First-principles data

beta-trigermanium tetranitride [P63/m, hexagonal]
functional: r²SCAN+D3(BJ)
calculated smallest valence-to-conduction band gap at the same k-point: 2.230 eV

In2ClBr [Amm2]
functional: PBEsol
formation energy per atom: -0.8 eV atom⁻¹

trigonal zirconium tantalum niobium nitride ZrTaNb4N6 [P3m1, trigonal], at 5 GPa
functional: PW91
electronic density of states near the Fermi level (within about 0.4 eV): 0.440 states/eV per atom

Al4SbP3 [P-43m]
functional: PBEsol
G_VRH: 40.45 GPa
E_VRH: 103.1 GPa
C11: 113.2 GPa
C12: 57.48 GPa
C44: 51.93 GPa

tetragonal Cs2Sn2Cl3Br3 [P-4m2, tetragonal]
functional: PBE
formation energy per atom: -1.4 eV atom⁻¹

rhombohedral PbSiP2 [R3m, rhombohedral]
functional: r²SCAN+rVV10
cell volume per atom: 26 Å³ per atom

monoclinic H4CoO2Cl2 [C2/m, monoclinic]
functional: PBE+U
maximum local spin moment: 2.510 μB
experiment: ordered moment 3.3 μB (single crystal, for Co, neutron diffraction)

β-trisilicon tetranitride, +2% biaxial strain in the (0001) plane, other dimensions held
functional: PBE
average nearest-neighbor distance ⟨dNN⟩: 1.765 Å
min. Si–1NN distance: 1.764 Å
longest Si bond length in the first coordination shell: 1.775 Å

hexagonal hafnium nickel antimonide Hf6NiSb2 [P-62m, hexagonal], +1% biaxial strain in the (0001) plane, other dimensions held
functional: rSCAN
electronic density of states near the Fermi level (within about 0.2 eV): 0.511 states/eV per atom

CsCl-type caesium bromide, -1.2% biaxial strain in the (110) plane
functional: HSE06@PBE
calculated smallest valence-to-conduction band gap at the same k-point: 5.775 eV
experiment: unstrained CsBr (Pm-3m): band gap 7.3 eV

tetragonal copper dialuminide (CuAl2) [I4/mmm, tetragonal]
functional: EAM (force field)
cell volume per atom: 13 Å³ per atom
experiment: CuAl2 (I4/mcm): volume 14.96 Å³/atom (diffraction)

monoclinic TaTiW2 intermetallic [P2/m, monoclinic]
functional: SevenNet-0 (machine-learned potential)
lowest zone-centre optic mode frequency (negative when imaginary): 62.54 cm-1

cubic BaSnO3 [Pm-3m], +1.5% biaxial strain in the (111) plane
functional: PBE
cell volume per atom: 15 Å³ per atom
experiment: unstrained BaSnO3 (Pm-3m): volume 13.87 Å³/atom (diffraction)

orthorhombic FeCoPdNi intermetallic [Pmmm, orthorhombic], -1.5% uniaxial strain along [010]
functional: EAM (force field)
cell volume per atom: 12 Å³ per atom

RbCaF3 [Pm-3m]
functional: r2SCAN
remark: without LO-TO splitting
ω_max(Γ): 417 cm-1

SiO2 [P6222]
functional: PBE+D3(BJ)
remark: doubtful: it includes the strain energy of another functional's geometry
formation energy per atom: -2.8 eV atom⁻¹
experiment: SiO2 (phase not stated): formation enthalpy -217.7 kcal/mol (298 K, crystalline)